We ran HISS on the point defect In_{Co} in double perovskite CoLa2O6Pt (on 1 of 4 sublattice sites) (remark: doubtful: the run may have ended in a false, metastable or unconverged electronic or spin state) and found that its theoretical largest spacing between adjacent energy levels near the Fermi level is 2.749 eV and its theoretical energy gap between occupied and unoccupied states is 0.000 eV.
When the neutral point defect B_{i} in Al2AsB4N5 (R3, No. 146) (48 atoms per supercell) is calculated with HSE06 hybrid DFT, the theoretical largest spacing between adjacent energy levels near the Fermi level is 1.256 eV, the theoretical energy gap between occupied and unoccupied states is 1.139 eV, the net spin magnetic moment per cell is 1 μB and the largest on-site spin moment is 0.136 μB.
We ran HSE06 hybrid DFT on the neutral point defect V_{P} (site 2 of 3) in AlIn5P3Sb3 (Cm, No. 8) (36 atoms per supercell) and found that its theoretical largest spacing between adjacent energy levels near the Fermi level is 0.347 eV and its theoretical energy gap between occupied and unoccupied states is 0.000 eV.
We ran HSE06 hybrid DFT on Cs2S2Zn (Ibam, No. 72) and found that its theoretical largest spacing between adjacent energy levels near the Fermi level is 3.666 eV and its theoretical energy gap between occupied and unoccupied states is 3.666 eV.
We ran HSE06 hybrid DFT on the point defect Si_{Ti} in rhombohedral barium titanium oxide (11.1% Si doping) and found that its theoretical largest spacing between adjacent energy levels near the Fermi level is 4.097 eV and its theoretical energy gap between occupied and unoccupied states is 4.097 eV. In experiments on BaTiO3 (P4mm), the band gap is 3.3 eV (n-type).
We ran HSE06 hybrid DFT on the point defect N_{O} in BeCdO2 (I-42d, No. 122) (3.12% N doping) and found that its theoretical largest spacing between adjacent energy levels near the Fermi level is 2.071 eV, its theoretical energy gap between occupied and unoccupied states is 2.071 eV, its net spin magnetic moment per cell is 1 μB and its largest on-site spin moment is 0.553 μB.
We ran HSE06 hybrid DFT on the point defect Se_{S} in MgS4Zn3 (I-42m, No. 121) (on 1 of 16 sublattice sites) (remark: doubtful) and found that its theoretical largest spacing between adjacent energy levels near the Fermi level is 3.540 eV. In the lab, Zn0.75Mg0.25S (alloy, P63mc) shows a band gap of 3.95 eV (film, 300 K, optical transmission).
When the point defect Hg_{Na} (site 2 of 2) in I6Na2SnSr (R3, No. 146) (on 1 of 6 sublattice sites) is calculated with GGA-PBEsol (remark: doubtful: the moment doesn't fit the electron count, so bands are partly filled on this k-mesh), the theoretical largest spacing between adjacent energy levels near the Fermi level is 1.634 eV and the theoretical energy gap between occupied and unoccupied states is 0.000 eV.
When Zn substituting for B in trigonal AlBNP (P3m1) (substituted fraction x = 1/9) is calculated with HSE06 hybrid DFT, the theoretical largest spacing between adjacent energy levels near the Fermi level is 1.555 eV and the theoretical energy gap between occupied and unoccupied states is 0.000 eV.
We ran HSE06 hybrid DFT on CdHg4Te7Zn2 (Imm2, No. 44) and found that its theoretical largest spacing between adjacent energy levels near the Fermi level is 0.570 eV and its theoretical energy gap between occupied and unoccupied states is 0.570 eV.
When Co substituting for Zn (site 2 of 3) in alpha-Zn3P2 (P42/nmc) (1 in 24) is calculated with r2SCANh, the theoretical largest spacing between adjacent energy levels near the Fermi level is 1.080 eV, the theoretical energy gap between occupied and unoccupied states is 1.080 eV, the net spin magnetic moment per cell is 3 μB and the largest on-site spin moment is 2.352 μB. When undoped Zn3P2 (P42/nmc) is measured, the band gap is 1.5 eV (300 K, direct).
When a neutral S vacancy in Ag2CdGeS4 (I-42m) (32-atom cell) is calculated with DD-RSH-CAM, the theoretical largest spacing between adjacent energy levels near the Fermi level is 2.251 eV and the theoretical energy gap between occupied and unoccupied states is 2.251 eV. Experimentally, undoped Ag2CdGeS4 (orthorhombic, Pna2_1, Pna21) has a band gap of 2.32 eV.
We ran HSE06 hybrid DFT on the point defect P_{Se} in Cd2SeTe2Zn (Cm, No. 8) (on 1 of 6 sublattice sites) and found that its theoretical largest spacing between adjacent energy levels near the Fermi level is 1.587 eV and its theoretical energy gap between occupied and unoccupied states is 0.000 eV.
When the point defect Y_{Sc} (site 2 of 2) in NbO8Sc2Ta (P2, No. 3) (on 1 of 4 sublattice sites) is calculated with GGA-PBEsol, the theoretical largest spacing between adjacent energy levels near the Fermi level is 3.725 eV and the theoretical energy gap between occupied and unoccupied states is 3.725 eV.
We ran RS-DDH on Li5PS (P4/mmm) and found that its theoretical largest spacing between adjacent energy levels near the Fermi level is 2.471 eV and its theoretical energy gap between occupied and unoccupied states is 2.471 eV.
When the point defect Cl_{Se} in Cd3MgSeTe3 (Amm2, No. 38) (on 1 of 4 sublattice sites) is calculated with r2SCAN+D3(BJ), the theoretical largest spacing between adjacent energy levels near the Fermi level is 1.144 eV and the theoretical energy gap between occupied and unoccupied states is 0.000 eV.
When the neutral point defect Rb_{i} in BrClRbTl (P4/mmm, No. 123) (32 atoms per supercell) is calculated with HSE06 hybrid DFT, the theoretical largest spacing between adjacent energy levels near the Fermi level is 2.673 eV, the net spin magnetic moment per cell is 1 μB and the largest on-site spin moment is 0.081 μB.
When a neutral O interstitial in AcGaF6 (R-3m) (24-atom cell) is calculated with SCAN (remark: doubtful), the theoretical largest spacing between adjacent energy levels near the Fermi level is 3.357 eV.
We ran r2SCAN meta-GGA on the point defect N_{O} (site 1 of 8) in Al10MgO16 (R3m, No. 160) (on 1 of 16 sublattice sites) and found that its theoretical largest spacing between adjacent energy levels near the Fermi level is 4.205 eV and its theoretical energy gap between occupied and unoccupied states is 0.811 eV.
We ran DD-RSH-CAM on the point defect Re_{Cu} in dicopper oxide (Cu2O) (Pn-3m, No. 224) (on 1 of 16 sublattice sites) and found that its theoretical largest spacing between adjacent energy levels near the Fermi level is 1.589 eV and its theoretical energy gap between occupied and unoccupied states is 1.589 eV. In the lab, undoped Cu2O (cuprite, Pn-3m) shows a band gap of 2.2 eV.
We ran vdW-DF3-opt2 on the point defect Sb_{Zn} in Ba2O3Zn (C2/c, No. 15) (on 1 of 4 sublattice sites) and found that its theoretical largest spacing between adjacent energy levels near the Fermi level is 1.780 eV and its theoretical energy gap between occupied and unoccupied states is 0.000 eV.
When O6PbSn2Sr (Imm2, No. 44) is calculated with HSE06 hybrid DFT, the theoretical largest spacing between adjacent energy levels near the Fermi level is 2.800 eV and the theoretical energy gap between occupied and unoccupied states is 2.800 eV.
We ran TPSSh on BiCaIO2 (Cmcm, No. 63) and found that its theoretical largest spacing between adjacent energy levels near the Fermi level is 3.575 eV and its theoretical energy gap between occupied and unoccupied states is 3.575 eV.
We ran r2SCAN0 on the point defect Re_{Mg} in magnesium dicarbide (MgC2) (P4_2/mnm, No. 136) (on 1 of 16 sublattice sites) and found that its theoretical largest spacing between adjacent energy levels near the Fermi level is 2.990 eV, its theoretical energy gap between occupied and unoccupied states is 2.990 eV, its net spin magnetic moment per cell is 1 μB and its largest on-site spin moment is 0.588 μB.